formula & symmetry & case & theory & remark & calculated G₀W₀ gap [eV] & observed \\
\hline
Rb2Mo(O2)4 & P21/c & - & G₀W₀@r2SCAN & - & 4.52 & - \\
Zn$_{3}$P$_{2}$S$_{8}$ & P$\bar{4}$n2 & atoms: as cut & G₀W₀@r2SCAN & - & 4.04 & band gap 3.12 eV (optical) \\
Er$_{2}$SrO$_{4}$ & Pnma & atoms: as cut, against: water & G₀W₀@r2SCAN & 4f levels left out & 6.17 & - \\
NdTa2O6F & Imma & - & G₀W₀@r2SCAN & 4f levels left out & 5.20 & - \\
Bi$_{2}$AgRbO$_{4}$ & C2/m & atoms: as cut, against: InP & G₀W₀@r2SCAN & - & 3.20 & - \\
rutile stannic oxide & - & - & G₀W₀@r2SCAN & - & 3.31 & band gap 3.6 eV (n-type) \\
Lu$_{2}$Se$_{2}$S & R$\bar{3}$m & - & G₀W₀@r2SCAN & - & 2.72 & - \\
Ge$_{3}$As$_{2}$Se$_{6}$ & R$\bar{3}$m & - & G₀W₀@r2SCAN & - & 0.52 & - \\
aluminium arsenate (AlAsO$_{4}$) & I$\bar{4}$ & - & G₀W₀@r2SCAN & - & 8.49 & - \\
β-NaFeO2-type lithium selenogallate & - & atoms: as cut & G₀W₀@r2SCAN & - & 3.83 & band gap 3.57 eV \\
distrontium titanate (Sr$_{2}$TiO$_{4}$) & Pbam & - & G₀W₀@r2SCAN & - & 4.73 & Sr2TiO4 (I4/mmm): optical gap 3.46 eV (from a Tauc plot for an indirect gap, at an unstated temperature, by diffuse reflectance, on a powder) \\
calcium chromate(VI) (CaCrO$_{4}$) & I4$_{1}$/amd & - & G₀W₀@r2SCAN & - & 4.73 & - \\
Al2Si2O7 & P21/c & - & G₀W₀@r2SCAN & - & 8.79 & - \\
AlAs$_{3}$O$_{6}$ & Cc & - & G₀W₀@r2SCAN & - & 6.18 & - \\
CdBiCsTe$_{3}$ & Cmcm & - & G₀W₀@r2SCAN & - & 1.52 & - \\
Zn$_{2}$MgTe$_{3}$ & Imm2 & against: water & G₀W₀@r2SCAN & - & 2.94 & - \\
ScBaNaSi$_{2}$O$_{7}$ & P2$_{1}$/m & - & G₀W₀@r2SCAN & - & 7.53 & - \\
Ga$_{2}$SiTe & I$\bar{4}$2d & - & G₀W₀@r2SCAN & - & 1.58 & - \\
Ac3AlS6 & Cmc21 & - & G₀W₀@r2SCAN & - & 3.89 & - \\
silver(I) tricyanomethanide (AgC$_{4}$N$_{3}$) & Ima2 & - & G₀W₀@r2SCAN & - & 5.84 & - \\
strontium metagermanate (SrGeO$_{3}$) & P2$_{1}$2$_{1}$2$_{1}$ & - & G₀W₀@r2SCAN & - & 6.49 & SrGeO3 (cubic perovskite, Pm-3m): band gap 2.7 eV \\
CaAl2O4 & P21/m & - & G₀W₀@r2SCAN & - & 8.30 & - \\
Al(SO4)F & P-1 & - & G₀W₀@r2SCAN & - & 10.84 & - \\
rock-salt lead polonide & - & atoms: as cut, against: InP & G₀W₀@r2SCAN & - & 0.73 & - \\